First-principles data

h-BN, +1% uniaxial deformation along [11-20], cell otherwise fixed; GFN1-xTB (tight binding) (remark: without LO-TO splitting); highest optical phonon frequency at Γ: 1232 cm^-1; vs measured: unstrained BN (hexagonal, P63/mmc): highest zone-centre phonon 1370 cm⁻¹ (Lorentz oscillator parameters from literature infrared data)
BaBO3 (space group P1), at 1.5 GPa; DFT (PBEsol) (remark: without LO-TO splitting); highest optical phonon frequency at Γ: 1406 cm^-1
MgSn4Se5 (space group #166); PET-OMat-S (machine-learned potential) (remark: without LO-TO splitting); highest optical phonon frequency at Γ: 228 cm^-1
Sc6CuAuIn4 (space group #139), -1.5% biaxial strain parallel to (001); DFT (r2SCAN) (remark: without LO-TO splitting); highest optical phonon frequency at Γ: 253 cm^-1